As measured, Ge (Fd-3m) has a shear modulus of 52 GPa (300 K, sqrt(C44(C11-C12)/2) from single-crystal constants), a Young's modulus of 132 GPa, a C11 of 124 GPa (diamond, 298 K, ultrasound), a C12 of 48 GPa (single crystal, 300 K) and a C44 of 68 GPa (single crystal, 298 K, adiabatic). At the DFT (LDA) level, germanium (Ge) shows a polycrystalline shear modulus in the Voigt-Reuss-Hill approximation of 54.95 GPa, an E_Hill of 131.7 GPa, a C11 of 127.7 GPa, a C12 of 45.17 GPa and a C44 of 66.55 GPa.

When CdSe (Fm-3m) is measured, the bulk modulus is 74 GPa (6-coordinate, high-pressure phase). According to DFT-PBEsol, cadmium(II) selenide (CdSe) in Fm-3m has a bulk modulus of 71 GPa.

At the MACE-MPA-0 (machine-learned potential) level, BaO6PbSn2 in P4/mmm shows a lowest Γ-point phonon frequency excluding acoustic modes (imaginary reported as negative) of -95.11 1/cm.

According to DFT-PBE, RuNi2Cd in Fm-3m has a computed bandgap of 0.00 eV.

According to DFT-PBE, CoF4Ni in Cmmm (remark: doubtful: the run may have ended in a false, metastable or unconverged electronic or spin state) has an a-axis lattice constant of 6.677 Å, a lattice parameter b of 6.684 Å, a lattice constant c of 3.147 Å, a ρ_calc of 4.578 g/cm³, a ⟨dNN⟩ of 2.025 Å and a minimum distance from Co to its nearest neighbors of 2.030 Å.

According to PBE+D3(BJ), monoclinic indium(II) selenide in C2/m has a lowest Γ-point phonon frequency excluding acoustic modes (imaginary reported as negative) of 50.49 1/cm.

According to SevenNet-0 (machine-learned potential), lutetium orthoaluminate (LuAlO3) in Imma has a volume of 10.1 Å³/atom.

At the DFT-PBE level, InN3ScY in P-3m1 (biaxially strained by +1% in the (0001) plane) shows a strain perpendicular to the (0001) plane of -0.491 %.

According to WC, NbO6Pb2Ti in P4/mmm has a density of states N(E) averaged over approximately EF ± 0.2 eV of 0.237 states/eV per atom.

According to PET-OMAD-S (machine-learned potential), GaBPSb in R3m has a bulk modulus of 87 GPa.

At the DFT-PBEsol level, ordered Ge0.5Si0.5O2 in I4_1/amd shows a volume of 9.3 Å³/atom.

At the rev-vdW-DF2 level, CdGe2S4Zn in P4mm (at a pressure of 3 GPa) shows a volume of 19.8 Å³/atom.

In experiments on unstrained CuO (monoclinic (tenorite), C2/c), the highest zone-centre phonon is 625 cm⁻¹ (powder, 300 K, Raman spectroscopy). At the PET-OMat-S (machine-learned potential) level, copper monoxide (CuO) in P4_2/mmc (+1.5% (001) biaxial strain, out-of-plane dimension fixed) (remark: without LO-TO splitting) shows a top zone-centre optical mode of 501 1/cm.

At the DFT-PBE level, GaBSb2 in P3m1 (remark: without LO-TO splitting) shows a top zone-centre optical mode of 529 1/cm.

When InSb (zincblende, F-43m) is measured, the highest zone-centre phonon is 179.6 cm⁻¹ (300 K, polarized micro-Raman). At the MACE-MPA-0 (machine-learned potential) level, indium monoantimonide (InSb) in P4/mmm (remark: without LO-TO splitting) shows a top zone-centre optical mode of 77 1/cm.

According to MACE-MPA-0 (machine-learned potential), Ge2SbScTe5 in Cm has a lowest Γ-point phonon frequency excluding acoustic modes (imaginary reported as negative) of -55.61 1/cm.

At the DFT-PBE level, AsBrNi2 in P-6m2 (using the Ni2PBr cell parameters) shows a density of states N(E) averaged over approximately EF ± 0.2 eV of 0.819 states/eV per atom and an average band velocity magnitude at EF of 2.739 10⁵ m/s.

At the WC level, HfO6Pb2Ti in P4/mmm (remark: doubtful) shows a CBM effective mass of 0.75 mₑ.

At the optB88-vdW level, Br2Cr2OSe in Pmm2 shows a highest spin moment of any atom of 3.256 μ_B.

According to MACE-MPA-0 (machine-learned potential), Hf3MnNbTa in R3m has a lowest Γ-point phonon frequency excluding acoustic modes (imaginary reported as negative) of -42.63 1/cm.

According to DFT-r2SCAN, Al3Cu2Rh in Fmm2 (at a pressure of 2.5 GPa) has a density of states N(E) averaged over approximately EF ± 0.2 eV of 0.342 states/eV per atom.

According to DFT-PBEsol, O6PbSr2Ti in Fm-3m has a lowest Γ-point phonon frequency excluding acoustic modes (imaginary reported as negative) of -173.0 1/cm and a mean electronic dielectric constant ε∞ of 5.581.

According to DFT-r2SCAN, Ti4Co7Ge6 in Im-3m has a density of states N(E) averaged over approximately EF ± 0.4 eV of 0.541 states/eV per atom.

At the DFT (LDA) level, BInSb2 in P3m1 shows a volume of 24.8 Å³/atom.